Calculated properties

Compound; Space group; System; Method; Remark; Electron affinity [eV]; experiment
Mg2Cd2HgTeSe4(1 0 0) slab; C2, monoclinic; slab thickness = 14.5 Å; r2SCAN; doubtful: the cells may differ in a second way, such as a distortion that only some of them made, so their differences needn't come from the stated change; 4.52; -
α-GaN(10-10) slab; -; slab thickness = 11.2 Å; PBEsol; -; 4.31; electron affinity = 4.06 eV ((10-10) face, scanning tunnelling spectroscopy in vacuum)
ordered AgBr0.5I0.5(11-20) slab; R3m, rhombohedral; slab thickness = 4.5 Å; HSE06@PBE; -; 3.08; -
MgCdS2; R-3m; (11-20) surface, 3.8 Å film; PBE; -; 4.07; -
zinc-blende BP(1 1 0) slab; F-43m, cubic; slab thickness = 9.6 Å; PBEsol; -; 5.17; -
Lu2Si2O7(1 1 0) slab; C2/m, monoclinic; slab thickness = 10.6 Å; PBE; -; 2.47; -
In2SeS; P-3m1; sheet, 2 layers; r2SCAN+D4; -; 4.65; -
greenockite (CdS); -; (11-20) face, slab thickness = 10.3 Å; r2SCAN; -; 4.13; CdS (wurtzite, P63mc): electron affinity = 4.73 eV
Pt3Te2Se4; -; atomically thin sheet; HSE06; -; 4.09; -
BaSiN2(0 0 1) slab; Cmce, orthorhombic; slab thickness = 11.5 Å; HSE06@PBE; -; 1.01; -
ThGeO4; I41/amd; (110) surface, 12.8 Å film; r2SCAN; -; 3.16; -
CdPbSeTe; P3m1; (11-20) surface, 4.6 Å film; PBEsol; -; 3.29; -